{"compound": "MgNi2O4", "space_group": "Imma", "system": "element: O", "method": "r2SCAN+U", "E_f(V_O) at the surface [eV]": 1.20}
{"compound": "SnGa₄GeS₂", "space_group": "I-4", "method": "DFT-r2SCAN", "E_form [eV per atom]": -0.31}
{"compound": "lanthanum tungsten nitride", "space_group": "Pca2₁", "system": "elements: metals", "method": "DFT-HSE06", "minimum swap energy ΔE_swap over pairs of unlike atoms [eV]": 6.39}
{"compound": "AlGa₄Mn", "space_group": "I4/mcm", "system": "(110)-oriented surface", "method": "RPBE", "RPBE-calculated nitrogen adsorption energy ΔE_N* [eV]": -0.10}
{"compound": "WNb₁₁B₁₂", "space_group": "Pm", "system": "interstitial O", "method": "DFT-r2SCAN", "remark": "sensitive to the k-mesh", "Eb of one added O atom [eV]": -0.23}
{"compound": "NbRhO₄", "space_group": "I4₁md", "method": "DFT-r2SCAN", "density ρ [g/cm^3]": 6.41, "formation energy ΔEcp relative to the most competing phases [meV per atom]": 12, "cohesive energy [eV per atom]": 5.94}
{"compound": "Ta₄Bi₁₀AgLaO₂₈", "space_group": "P1", "method": "DFT-r2SCAN", "modulus of rigidity (G) [GPa]": 58, "modulus of elasticity in tension [GPa]": 146}
{"compound": "SiH2S", "space_group": "Amm2", "method": "DFT-HSE06", "calculated Eg (direct) [eV]": 4.65}
{"compound": "strontium subnitride", "space_group": "P6₃mc", "method": "r2SCAN+rVV10", "magnetization M [μB/atom]": 0.00}
{"compound": "ZnMn₁₂Al₇Si₁₁O₄₈As", "space_group": "P1", "method": "r2SCAN+U", "E_form [eV per atom]": -2.78}
{"compound": "barium indate", "space_group": "Ama2", "method": "r2SCAN+U", "atomic volume [Å^3/atom]": 17.1, "experiment": "Ba2In2O5 (Ima2): volume 16.97 Å³/atom (diffraction)"}
{"compound": "BiCsO₂", "space_group": "C2/c", "method": "DFT-HSE06", "calculated Eg (direct) [eV]": 3.40, "calculated E_gap with SO coupling [eV]": 3.31}
{"compound": "chalcopyrite BeSnAs2", "space_group": "I-42d", "method": "DFT-HSE06", "calculated Eg (direct) [eV]": 1.51}
{"compound": "Ir₆Mn₇NaAs", "space_group": "P4/nmm", "method": "DFT-r2SCAN", "modulus of rigidity (G) [GPa]": 87, "modulus of elasticity in tension [GPa]": 212}
{"compound": "In₂PbO₅", "space_group": "Cmcm", "method": "DFT-HSE06", "calculated Eg (direct) [eV]": 1.73, "calculated E_gap with SO coupling [eV]": 1.56}
{"compound": "Co₂La₂CaSi₃O₁₂", "space_group": "I4₁/acd", "system": "element: Co", "method": "PBEsol+U+V", "average U value from linear response theory [eV]": 7.64, "average metal–ligand intersite Hubbard V from linear response [eV]": 0.84, "d-state share of the valence band edge calculated with PBEsol+U+V [%]": 9}
{"compound": "Ga₄La₃Ba", "space_group": "Pmmn", "system": "(001)-oriented surface", "method": "RPBE", "remark": "relaxed again to a volume 8% larger than its try's", "RPBE-calculated hydrogen adsorption energy ΔE_H* [eV]": -0.17}
{"compound": "B2 TlMg", "space_group": "Pm-3m", "system": "(221)-oriented surface", "method": "DFT-r2SCAN", "surface formation energy [J m-2]": 0.48}
{"compound": "ordered AlSb₀.₅P₀.₅", "space_group": "I-42d", "method": "r2SCAN+rVV10", "modulus of rigidity (G) [GPa]": 41, "modulus of elasticity in tension [GPa]": 103}
{"compound": "Ga₂Hg₃S₆", "space_group": "C2", "system": "spin-restricted", "method": "DFT-r2SCAN", "density ρ [g/cm^3]": 5.76, "cohesive energy [eV per atom]": 2.72}
{"compound": "strontium orthostannate", "space_group": "Pbam", "system": "(111)-oriented surface", "method": "DFT-r2SCAN", "ionisation energy [eV]": 4.14}
{"compound": "LiGe₆BF₁₀N₆", "space_group": "P-3", "method": "vdW-DF-cx", "atomic volume [Å^3/atom]": 13.9}
{"compound": "Zn₃Mg₁₇Nd₃Ca₃Li₃", "space_group": "R3m", "method": "DFT-r2SCAN", "atomic volume [Å^3/atom]": 24.1}
{"compound": "Cu₂NiTi", "space_group": "I4/mmm", "method": "DFT-r2SCAN", "magnetization M [μB/atom]": 0.00}